| crystal | space group | functional | enthalpy of formation [eV atom⁻¹] | expt. |
|---|---|---|---|---|
| ceria (CeO2) | Fm-3m | PBEsol | -3.50 | formation enthalpy -1088.7 kJ/mol (cerianite, 298.15 K) |
| half-Heusler titanium cobalt antimonide | - | vdW-DF3-opt2 | -0.67 | - |
| cubic titanium(IV) carbide | - | PET-OMATPES (a learned potential that was trained on r2SCAN), at its own relaxed structure and not DFT's | -0.98 | formation enthalpy -183.8 kJ/mol, or -0.9525 eV/atom (face-centred cubic, 298 K) |
| zinc telluride (ZnTe) | - | PBEsol | -0.40 | formation enthalpy -28.1 kcal/mol (298 K) |
| dicalcium germanide (Ca<sub>2</sub>Ge) | Pnma | BEEF-vdW | -0.61 | - |
| InI | Cmcm | LDA | -0.42 | formation enthalpy -116 kJ/mol, or -0.601 eV/atom (298 K) |
| trimagnesium diantimonide (Mg<sub>3</sub>Sb<sub>2</sub>) | P-3m1 | BEEF-vdW, with its ensemble's spread | -0.35 | formation enthalpy -240 kJ/mol (298 K, thermochemical tables) |
| cerium tetraboride (CeB<sub>4</sub>) | P4/mbm | r²SCAN | -0.67 | - |